According to PET-MAD-S 1.6 (machine-learned potential), Sc5Al3N8 (space group P4mm) (remark: without LO-TO splitting) has a top optical phonon of 798 cm-1.

At the LMBJ level, AlB4N5 (space group R3m, No. 160) (-0.5% biaxial strain in the (0001) plane) shows a calculated smallest direct gap of 5.433 eV.

At the PBEsol level, SrMgAuAg (space group R3m, No. 160) shows a density of states within about 0.2 eV of the Fermi level of 0.462 states/eV per atom, a mean Fermi velocity of 7.122 10⁵ m/s, a shear modulus (Hill average) of 21.69 GPa, a Young's modulus (Hill average) of 55.79 GPa, an elastic constant C11 of 92.65 GPa and an elastic constant C12 of 41.08 GPa.

According to r²SCAN, MoNiCu (space group I4mm) (remark: without LO-TO splitting) has a top optical phonon of 254 cm-1.

According to HSE06, Zn3MoN4 (space group I-42m, No. 121) has a volume of 12.1 Å³/atom. Experimentally, Zn3MoN4 (Pmn21) has a volume of 12.33 Å³/atom (295 K, diffraction).

According to SevenNet-l3i5 (machine-learned potential), YInSe2 (space group R3m, No. 160) has a lowest optical phonon at the zone centre (negative if imaginary) of 14.95 cm⁻¹.

According to r²SCAN, tetragonal AgGaS2 (-1.5% biaxial strain in the (110) plane) has a volume of 21.2 Å³/atom. When unstrained AgGaS2 (I-42d) is measured, the volume is 21.15 Å³/atom (diffraction).

According to HSE03, LiLaScCd (space group F-43m) has a density of states within about 0.2 eV of the Fermi level of 1.113 states/eV per atom, a mean Fermi velocity of 2.730 10⁵ m/s, a shear modulus (Hill average) of 20.60 GPa, a Young's modulus (Hill average) of 53.51 GPa, an elastic constant C11 of 61.33 GPa and an elastic constant C12 of 35.92 GPa.

According to r²SCAN, Sc2S (space group P-3m1, No. 164) (+3.6% uniaxial strain along [1-100], other dimensions held) has a density of states within about 0.2 eV of the Fermi level of 1.043 states/eV per atom, a mean Fermi velocity of 2.402 10⁵ m/s, an energy relative to the unstrained cell of 11.84 meV/atom and a uniaxial stress, positive in tension of 4.819 GPa.

According to r2SCAN+D3(BJ), HfSnSSe3 (space group Cm, No. 8) has a density of 6.244 g/cm³, a mean distance to the nearest neighbour of 2.645 Å, a lattice constant a of 6.503 Å, a lattice constant b of 3.754 Å, a lattice constant c of 12.33 Å and a β of the conventional cell of 90.00 °.

According to LDA, Mg2Zn2CdO5 (space group Cm, No. 8) has an energy of formation of -1.95 eV/atom.

At the r²SCAN level, CaBi2O6 (space group P-31m, No. 162) shows a mean electron mass of 0.37 m_e.